crystal  space group  case  functional  result  measured
Ta₂O₅  Cmmm  -  PET-MAD-S 1.6 (machine-learned potential)  volume per atom 14 Å^3/atom  Ta2O5 (Pmmm): volume 12.73 Å³/atom (diffraction)
Ca2PI  R-3m  (11-20) surface, 12.9 Å film  PET-MAD-S 1.6 (machine-learned potential)  E_surf 0.8 J m⁻²  -